Simulation summary

With PET-MAD-S 1.6 (machine-learned potential), we obtain for cubic BaZrO3 (Pm-3m) a bulk modulus B of 153 GPa. Calculations on B2 W0.5Mo0.5 (Pm-3m, cubic) with SCAN yield an atomic volume of 16 Å^3/atom. Calculations on a 2D sheet of SnTiF8 with PBE yield a calculated smallest valence-to-conduction band gap at the same k-point of 4.014 eV. In experiments on BaF2 (Fm-3m), the volume is 19.86 Å³/atom (diffraction). With r²SCAN, we obtain for cubic BaF2 (Fm-3m, cubic) an atomic volume of 20 Å^3/atom. Calculations on AlFeBi2O6 (P4/mmm, tetragonal) (under 8 GPa) with HSE06 (remark: doubtful) yield a maximum local spin moment of 0.854 Bohr magnetons. With PBE, we obtain for V3IrO6 (R3m, rhombohedral) an atomic volume of 21 Å^3/atom. Calculations on CsK3Hg4Sb4 (P2/m) (+3% uniaxial strain along [100]) with PBE yield a uniaxial stress (tension positive) of 1.151 GPa. When SnSSe (alloy, P-3m1) is measured, the band gap is 1.59 eV (nanostructure, diffuse reflectance). With r²SCAN+rVV10, we obtain for SnSSe (R3m, rhombohedral) a calculated energy band gap of 0.3 eV. Calculations on a sheet of WSeTe with PBE yield a frequency of the lowest Γ-point optical mode (negative values denote imaginary frequencies) of 137.7 cm-1. In experiments on unstrained InGaO3 (β-Ga2O3 type, C2/m), the band gap is 3.3 eV (approximate). Calculations on InGaO3 (R-3) (+1% biaxial strain in the (0001) plane) with HSE06@PBE yield a calculated smallest valence-to-conduction band gap at the same k-point of 3.393 eV. Calculations on SnCuPd2 (P3m1, trigonal) with PBEsol yield a calculated energy band gap of 0.0 eV. Calculations on Ga2AlN3 (P3m1) with PET-MAD-S 1.6 (machine-learned potential) yield a Hill shear modulus of 117.4 GPa, an isotropic Young's modulus in the Voigt–Reuss–Hill (VRH) scheme of 293.3 GPa, an elastic stiffness c11 of 388.3 GPa, an elastic stiffness c12 of 115.3 GPa, an elastic stiffness c13 of 80.68 GPa and an elastic stiffness c33 of 423.4 GPa. With PBEsol, we obtain for ordered Hf0.5Ti0.5WMo (Imm2, orthorhombic) (-2% (001) biaxial strain) an atomic volume of 17 Å^3/atom. Calculations on ZnBaOS (Cmcm, orthorhombic) with PBEsol yield a longest S–X distance (X = first-shell neighbor) of 2.306 angstrom. With LAK, we obtain for FeCrB8 (P2/m, monoclinic) (+1.2% (001) biaxial strain) (remark: doubtful: the average over energy may be far from the value at the Fermi level itself, and can even change the other way) a density of states N(E) averaged over approximately EF ± 0.2 eV of 0.090 states/eV per atom. With r²SCANh, we obtain for ScGaO3 (Pnma) (+0.75% uniaxial strain along [001]) a calculated smallest valence-to-conduction band gap at the same k-point of 5.616 eV. With r²SCAN, we obtain for ordered W0.75Mo0.25Ge0.25Si1.75 (Amm2, orthorhombic) (+3% (010) biaxial strain) a density of states N(E) averaged over approximately EF ± 0.4 eV of 0.152 states/eV per atom, a total energy per atom referenced to zero strain of 37.21 meV per atom and an average in-plane normal stress (+ tensile, − compressive) of 13.74 GPa. Calculations on Cu2InRbO4 (Amm2, orthorhombic) (lattice fixed to that of KInCu2O4) with PBEsol yield an average nearest-neighbor distance ⟨dNN⟩ of 1.967 angstrom and a Rb-site bond length averaged over the 7 nearest neighbours of 2.563 angstrom. With r²SCAN, we obtain for MoTiGe2 (P-6m2, hexagonal) (+2.4% biaxial strain in (0001), no Poisson relaxation) a density of states N(E) averaged over approximately EF ± 0.2 eV of 0.627 states/eV per atom, a mean Fermi velocity ⟨vF⟩ of 3.703 10⁵ m/s, a total energy per atom referenced to zero strain of 14.75 meV per atom and an average in-plane normal stress (+ tensile, − compressive) of 6.038 GPa. With PBE, we obtain for a 2D sheet of GaTe (remark: doubtful) a hole eff. mass (directional harmonic avg.) of 2.191 m₀. Calculations on TiNb3Rh6Al2 (P-3m1) with LAK yield a calculated energy band gap of 0.0 eV. Experiment gives MnCaO3 (Pnma) at ambient pressure an optical gap of 1.55 eV (at room temperature, from the onset of optical conductivity). With PBE, we obtain for MnCaO3 (Pm-3m, cubic) (under 7.5 GPa) a calculated energy band gap of 0.7 eV. Calculations on PtZr3S8 (R-3m, rhombohedral) with PBE yield a hole eff. mass (directional harmonic avg.) of 0.674 m₀, a Hill shear modulus of 22.44 GPa, an isotropic Young's modulus in the Voigt–Reuss–Hill (VRH) scheme of 56.24 GPa, an elastic stiffness c11 of 81.16 GPa and an elastic stiffness c12 of 23.69 GPa. Calculations on Sn2CuAuAg4 (Amm2, orthorhombic) (lattice fixed to that of Ni4AuCuSn2) with WC yield a density of states N(E) averaged over approximately EF ± 0.2 eV of 0.226 states/eV per atom. With PBE+U, we obtain for Mn2Sr2O5 (Pbam, orthorhombic) (+1.5% (010) biaxial strain) (remark: not the ground state) a net spin moment of 0.9 μB/atom. With PET-OMat-S (machine-learned potential), we obtain for TiSc2S4Cl2 (I4/mmm, tetragonal) an elastic stiffness c44 of 10.70 GPa, a VRH Poisson's ratio of 0.282, a longitudinal sound velocity vl (polycrystalline) of 5.780 km/s, a shear sound speed (polycrystalline) of 3.183 km/s and an elastic Debye temperature θD of 344.2 K. Calculations on Ag6SiMoO8 (R3, rhombohedral) with PBE yield a frequency of the lowest Γ-point optical mode (negative values denote imaginary frequencies) of 41.59 cm-1. Calculations on AgZnPt2 (P4/mmm, tetragonal) (-3% (001) biaxial strain) with PBEsol yield an atomic volume of 15 Å^3/atom. Calculations on HfWCSi (R3m) with revTPSS yield a heat of formation of -0.4 eV per atom. Measurements on unstrained BN (P-6m2) find an optical gap of 6.04 eV (deep-UV cryogenic micro-photoluminescence of the exciton). Calculations on BN (P-6m2) (+1.5% biaxial strain in the (0001) plane) with vdW-DF yield a calculated energy band gap of 4.3 eV. With PBEsol, we obtain for TiAg2BaSe4 (I222, orthorhombic) a heat of formation of -0.9 eV per atom. With PBE+U, we obtain for Na2Mn2Sb2O7 (P-3m1) a cell parameter a of 5.964 angstrom and a unit-cell edge length c of 7.879 angstrom.